[vdW-DF3-opt1] TiNb3P4 (Pmm2): DOS within ~0.2 eV of EF = 0.527 states/eV per atom
[GGA-PBEsol] BaCuZn2 (R3m): DOS within ~0.2 eV of EF = 0.598 states/eV per atom, mean Fermi velocity ⟨vF⟩ = 5.308 10⁵ m/s, energy per atom referenced to the Cmcm structure = 6.44 meV/atom
[r²SCAN] dicobalt boride (I4/mcm): DOS within ~0.2 eV of EF = 0.483 states/eV per atom, spin polarization near EF = -52.57 %, largest single-site spin moment (m_max) = 1.398 Bohr magnetons; vs experiment: ordered moment 0.764 μB (for Co, saturation magnetization)
[BEEF-vdW] PrAgAl3 (I4mm): DOS within ~0.2 eV of EF = 1.089 states/eV per atom, spin polarization near EF = 68.37 %, largest single-site spin moment (m_max) = 2.097 Bohr magnetons
[DFT-LDA] LaPtAuZn2 (P4/nmm): DOS within ~0.2 eV of EF = 0.556 states/eV per atom
[v2-sregTM] manganese tetraboride (Pnnm), [001] axis strained uniaxially by +1.5%: DOS within ~0.2 eV of EF = 0.127 states/eV per atom, spin polarization near EF = -28.48 %, largest single-site spin moment (m_max) = 0.625 Bohr magnetons
[r2SCAN+SOC] Cu7Tl (Fm-3m): DOS within ~0.2 eV of EF = 0.236 states/eV per atom
[GGA-PBEsol] Nb6Mo (R-3): DOS within ~0.2 eV of EF = 1.177 states/eV per atom